beta-N4Si3
functional: GGA-PBEsol
electron effective mass: 0.50 m0
expt.: N4Si3 (amorphous): electron mass 0.5 m_e (film, approximate value)

trigonal Ga4S2SeTe [P3m1]
functional: LDA
enthalpy of formation: -0.53 eV atom⁻¹

cubic Cl3NaTl [Fm-3m]
functional: MACE-MPA-0 (machine-learned potential)
enthalpy of formation: -1.13 eV atom⁻¹

HfTiN [Cmmm]
functional: GGA-PBE
DOS near EF (about ±0.2 eV): 0.463 states/eV per atom

Ag2InGaO4 [C2/m]
functional: GGA-PBEsol
V/N: 13.2 Å3/atom

B2 CoGa [Pm-3m], +3% biaxial strain in the (110) plane
functional: SevenNet-0 (machine-learned potential)
V/N: 12.3 Å3/atom
expt.: unstrained CoGa (Pm-3m): volume 11.98 Å³/atom (diffraction)

cubic GeO4Si [F-43m]
functional: revPBE
V/N: 19.9 Å3/atom

Ge2PtS3Se3, sheet
functional: GGA-PBE
mean nearest-neighbour distance: 2.446 Å
vertical height h between the lowest and highest atoms: 3.079 Å
unit-cell edge length a: 3.591 Å
b: 18.38 Å
average Ge-site bond length (6 nearest neighbors): 2.515 Å

CdGeI6, sheet
functional: r2SCAN+SOC
calculated minimum direct band gap: 0.535 eV

Lu2MgS4 thiospinel, started as Fd-3m
functional: PW91
calculated bandgap energy: 1.84 eV

hexagonal In2O5Zn2 [P63/mmc]
functional: PBEsol+D3
electron effective mass: 0.14 m0

HfO2S3SeZr, sheet, -2% biaxial strain in its plane
functional: LDA
calculated bandgap energy: 0.51 eV

orthorhombic As3Cu4Mn4P [Amm2], +2% biaxial strain in the (001) plane
functional: MACE-MPA-0 (machine-learned potential)
remark: not the ground state
strain energy: 2.477 meV atom⁻¹
⟨σ∥⟩ (tension positive): 1.385 GPa

monoclinic Ge3SnTe4 [Cm], -1.5% biaxial strain in the (001) plane
functional: r²SCAN
hole effective mass mh* harmonically averaged over directions: 0.166 m0

orthorhombic F3NaZn [Pnma]
functional: r²SCAN
longest Na–X distance (X = first-shell neighbor): 2.741 Å

orthorhombic Cd2S3Zn [Imm2], at 6 GPa
functional: GGA-PBE
longest Zn–X distance (X = first-shell neighbor): 2.322 Å
volume change: -8.145 %